Simulation summary

Compound & Space group & Case & Method & Result & lab value \\
\hline
Hf3Ge2 & P4/mbm & -2% biaxial strain in the (110) plane & DFT (r2SCAN) & lattice parameter along the a axis 7.099 Å; lattice parameter c 3.628 Å; density ρ 12.37 g/cm3; avg. NN distance r$_{NN}$ 2.678 Å; shortest bond length from Ge to its first coordination sphere 2.568 Å; longest center-to-vertex distance in the Ge coordination polyhedron 2.825 Å & unstrained Hf3Ge2 (U3Si2 type, P4/mbm): a = 7.06, c = 3.72 Å \\
tetragonal Si$_3$TiV$_4$ & No. 140 & -1.5% biaxial strain in the (001) plane & DFT (PBE) & lattice parameter along the a axis 9.396 Å; lattice parameter c 4.772 Å; density ρ 5.295 g/cm3; avg. NN distance r$_{NN}$ 2.447 Å; shortest bond length from Ti to its first coordination sphere 2.386 Å; longest center-to-vertex distance in the Ti coordination polyhedron 2.550 Å & - \\
HfZrN2 & P-6m2 & - & DFT (r2SCAN) & lattice parameter along the a axis 3.160 Å; lattice parameter c 5.454 Å; density ρ 10.49 g/cm3; avg. NN distance r$_{NN}$ 2.269 Å & - \\
WP2 & C2/m & +1.5% uniaxial strain along [010] & DFT (PBEsol) & lattice parameter along the a axis 8.452 Å; unit cell dimension b 3.197 Å; lattice parameter c 7.425 Å; density ρ 9.328 g/cm3; avg. NN distance r$_{NN}$ 2.382 Å; shortest bond length from P to its first coordination sphere 2.191 Å & WP2 (alpha, monoclinic OsGe2-type, C2/m): a = 8.49, b = 3.162, c = 7.456 Å (single crystal, single-crystal X-ray diffraction, on the paper's own axes); unstrained WP2 (α, C2/m): density = 9.3 g/cm³ \\